{"formula": "Nb6Pd3Au", "sg": "Amm2", "xc": "optB88-vdW", "formation energy per atom [eV atom⁻¹]": -0.25}
{"formula": "SnZnIn2Se4", "sg": "I-42m, #121", "xc": "SevenNet-0 (machine-learned potential)", "formation energy per atom [eV atom⁻¹]": -0.41}
{"formula": "NbZnAgO4", "sg": "I-4, #82", "xc": "LDA", "remark": "doubtful: it includes the strain energy of another functional's geometry", "formation energy per atom [eV atom⁻¹]": -1.88}
{"formula": "VHf2S2Se4", "sg": "P-3m1, #164", "xc": "r2SCAN+D3(BJ)", "formation energy per atom [eV atom⁻¹]": -1.39}
{"formula": "SnZnRh4Sc2", "sg": "R-3m, #166", "xc": "PET-OMat-S (machine-learned potential)", "formation energy per atom [eV atom⁻¹]": -0.84}
{"formula": "PtIrMnTi", "sg": "Pmmm, #47", "xc": "GGA-PBEsol", "formation energy per atom [eV atom⁻¹]": -0.65}
{"formula": "In2Au3Pd2Ni2", "sg": "P-1, #2", "case": "P-1 atomic arrangement with 43% mixed pairs", "xc": "HSE", "remark": "doubtful: it includes the strain energy of another functional's geometry", "formation energy per atom [eV atom⁻¹]": -0.27}
{"formula": "ZnRu3Zr8", "sg": "P4/mmm, #123", "xc": "GGA-PBEsol", "formation energy per atom [eV atom⁻¹]": -0.35}
{"formula": "Hf3S2Se2Te2", "sg": "P3m1, #156", "xc": "r²SCAN", "remark": "doubtful: it includes the strain energy of another functional's geometry", "formation energy per atom [eV atom⁻¹]": -1.44}
{"formula": "NiAu3InBi", "sg": "P3m1", "xc": "r²SCAN", "formation energy per atom [eV atom⁻¹]": 0.07}
{"formula": "Cu2GeS3", "sg": "Cm", "case": "Cm order", "xc": "AM05", "remark": "doubtful: it includes the strain energy of another functional's geometry", "formation energy per atom [eV atom⁻¹]": -0.22, "lab value": "Cu2GeS3 (Cc): formation enthalpy = -0.369 eV per atom (by electromotive force measurements)"}
{"formula": "Ga3ZnAu2", "sg": "P42/mcm, #132", "xc": "r²SCAN", "formation energy per atom [eV atom⁻¹]": -0.21}
{"formula": "AlGa5N4As2", "sg": "Cm, #8", "xc": "LDA", "formation energy per atom [eV atom⁻¹]": -0.63}
{"formula": "InTeS", "sg": "P21/c, #14", "xc": "r²SCAN", "formation energy per atom [eV atom⁻¹]": -0.49}
{"formula": "SnSe2", "sg": "R-3m, #166", "xc": "r2SCAN+D3(BJ)", "formation energy per atom [eV atom⁻¹]": -0.44, "lab value": "SnSe2 (P-3m1): formation enthalpy = -124.7 kJ/mol (298 K)"}
{"formula": "MgPd6Ga", "sg": "P4/mmm", "xc": "GGA-PBEsol", "formation energy per atom [eV atom⁻¹]": -0.46}